Simulation summary

Task: estimate the r2SCAN+rVV10 result for Ca3Al2Si3O12 (space group Ia-3d).
Answer: static k value 8.4
In experiments on it, the static permittivity is 8.53 (grossular, 298 K).

Q: What does r2SCAN0 give for tetragonal Cr5Si3?
A: The spin contribution to the Cr magnetic moment is 3.67 μ_B and the spin contribution to the Si magnetic moment is 0.33 μ_B.

Task: estimate the HSEsol result for rock-salt LiBr.
Answer: highest vibrational frequency at Γ including longitudinal-transverse optical splitting 342 cm⁻¹ and zone-centre longitudinal optic mode frequency 342 cm⁻¹
In the lab, it shows a zone-centre LO phonon of 325 cm⁻¹ (NaCl type, infrared reflectivity oscillator fit).

Q: What does optB88-vdW give for chalcopyrite CuGaS2 (space group I-42d)?
A: The polycrystalline shear modulus G is 34.4 GPa, the orientation-averaged Young's modulus is 89.8 GPa, the isotropic Poisson's ratio is 0.304, the elastic constant C11 is 104 GPa, the elastic constant C12 is 61.8 GPa and the elastic constant C13 is 62.7 GPa.

Task: estimate the revPBE+D3 result for Heusler Ru2MnGa.
Answer: spin contribution to the Mn magnetic moment 2.50 μ_B

Task: estimate the r2SCAN+rVV10 with independent particles and r2SCAN+rVV10's gap result for alpha-GeS (based on the r²SCAN-rVV10 crystal structure).
Answer: high-frequency dielectric constant 11.3
Measurements on GeS (Pnma) find an electronic permittivity of 14.8 (along c).

Task: estimate the r2SCAN+rVV10 result for tetragonal SrMoO4.
Answer: static k value 9.1
Experimentally, it has a static permittivity of 9.49 (ceramic, microwave frequency).

Q: What does HSE give for Rb2ZrF6 (space group No. 164) (remark: the highest of several in any direction)?
A: The zone-centre longitudinal optic mode frequency is 578 cm⁻¹.